Simulation summary

SrBaPb2S6 (space group I-42m) (at 1 gigapascals) was studied in PET-OMAD-S (machine-learned potential), where its volume equals 27.3 Å³/atom.
CsPt2Te3 (space group R-3m) was studied in PET-OMat-S+D3(BJ) (machine-learned potential), where its energy of formation equals -0.54 eV/atom.
Within DFT (PBE), a 2D sheet of SnSSe (both in-plane lattice constants changed by +1.6%) is found to have a mean electron mass of 0.36 m_e.
Within HSE06@PBE, NaBaZrBiO6 (space group F-43m) (+2.4% biaxial strain in the (001) plane) is found to have a calculated band gap of 2.41 eV.
Within DFT (r2SCAN), Sn2ZnO3 (space group C2/m) (ε_biax = +3% in the (001) plane, all other strains zero) is found to have a mean distance to the nearest neighbour of 2.111 Å, a shortest distance from Sn to its first shell of neighbours of 2.184 Å and a longest distance from Sn to its first shell of neighbours of 2.228 Å.
Within LAK, NaLaZr2O6 (space group P4/mmm) is found to have a mean electron mass of 0.65 m_e.
Within DFT (PBEsol), HfPtSi (space group Pnma) is found to have a longest distance from Pt to its first shell of neighbours of 3.076 Å.
PtCoSi (space group F-43m) was studied in DFT (r2SCAN), where its density of states within about 0.2 eV of the Fermi level equals 1.049 states/eV per atom and its mean Fermi velocity equals 2.871 10⁵ m/s.
Within PET-OMat-S (machine-learned potential), HfSiGe2 (space group P-4m2) is found to have an elastic constant C11 of 74.06 GPa, an elastic constant C12 of 34.67 GPa, an elastic constant C13 of 67.86 GPa, an elastic constant C33 of 118.7 GPa and an elastic constant C44 of -3.55 GPa.
LaYH6O6 (space group P-6) (biaxially strained by +2.4% in the (0001) plane) was studied in DFT (r2SCAN), where its volume equals 9.6 Å³/atom.
manganese tungsten oxide (MnWO4) (space group P2/c) (treated as non-magnetic) was studied in PBE0 (remark: doubtful: it includes the strain energy of another functional's geometry), where its energy relative to the ferromagnetic start equals 4266 meV per Mn atom.
ZrN (space group P63/mmc) was studied in DFT (PBEsol), where its density of states at the Fermi level equals 0.355 states/eV per atom.
Within r²SCAN+D3(BJ), hexagonal gallium monophosphide is found to have an elastic Debye temperature of 446.1 K. Experimentally, GaP (sphalerite, F-43m) has a Debye temperature of 446 K.
Pb6S5Se (space group P-3m1) was studied in DFT (r2SCAN), where its elastic constant C33 equals 83.91 GPa, its elastic constant C44 equals 46.66 GPa, its Poisson's ratio (Hill average) equals 0.265, its longitudinal speed of sound in a polycrystal equals 3.622 km/s, its transverse speed of sound in a polycrystal equals 2.048 km/s and its elastic Debye temperature equals 225.8 K.
C49 zirconium disilicide (biaxially strained by -0.5% in the (001) plane) was studied in DFT (PBEsol), where its lattice constant a equals 3.654 Å, its lattice constant b equals 14.49 Å, its lattice constant c equals 3.670 Å, its density equals 5.037 g/cm³, its mean distance to the nearest neighbour equals 2.564 Å and its shortest distance from Si to its first shell of neighbours equals 2.412 Å. In experiments on ZrSi2 (Cmcm), a = 3.72, b = 14.76, c = 3.67 Å (diffraction, on the paper's own axes). In experiments on unstrained ZrSi2 (C49, Cmcm), the density is 4.9 g/cm³ (x-ray).
Pb2HfNbO6 (space group P4/mmm) (biaxially strained by +1.5% in the (001) plane) was studied in optB88-vdW (remark: doubtful: the cell isn't fully relaxed), where its density of states within about 0.2 eV of the Fermi level equals 0.397 states/eV per atom, its energy relative to the unstrained cell equals 6.646 meV/atom and its mean in-plane stress, positive in tension equals 4.581 GPa.